{"formula": "RuIr", "sg": "Pmma, #51", "xc": "r2SCAN", "average volume per atom [A^3/atom]": 13.8}
{"formula": "CaBeF4", "sg": "I41/a", "xc": "r2SCAN+rVV10", "average volume per atom [A^3/atom]": 10.7}
{"formula": "TiNb7B8S8", "sg": "R3m, #160", "xc": "r2SCAN", "average volume per atom [A^3/atom]": 14.5}
{"formula": "Ba(OH)2", "sg": "C2, #5", "xc": "r2SCAN+rVV10", "average volume per atom [A^3/atom]": 13.4, "experiment": "Ba(OH)2 (P21/c): volume = 12.36 Å³/atom (50 K, diffraction)"}
{"formula": "TlAlO2", "sg": "C222_1, #20", "xc": "HSE06", "average volume per atom [A^3/atom]": 18.1, "experiment": "TlAlO2 (R-3m): volume = 14.90 Å³/atom (diffraction)"}
{"formula": "Na4BaO3", "sg": "C2/m, #12", "xc": "PBEsol", "average volume per atom [A^3/atom]": 16.0}
{"formula": "TiGeO4", "sg": "Pnc2, #30", "xc": "r2SCAN", "average volume per atom [A^3/atom]": 9.7}
{"formula": "Ba2P2O7", "sg": "C2/c, #15", "xc": "r2SCAN", "average volume per atom [A^3/atom]": 15.3, "experiment": "Ba2P2O7 (Pnma): volume = 16.33 Å³/atom (298 K, diffraction)"}
{"formula": "As4XeKrO6", "sg": "F-43m, #216", "xc": "vdW-DF3-opt2", "average volume per atom [A^3/atom]": 25.4}
{"formula": "Y2Cu10Sb2H", "sg": "P-4m2, #115", "xc": "r2SCAN", "average volume per atom [A^3/atom]": 14.8}
{"formula": "NaBiS2", "sg": "R-3m", "xc": "r2SCAN", "average volume per atom [A^3/atom]": 23.9}
{"formula": "UNi2Si2", "sg": "I4/mmm", "xc": "r2SCAN", "average volume per atom [A^3/atom]": 14.9, "experiment": "volume = 15.01 Å³/atom (diffraction)"}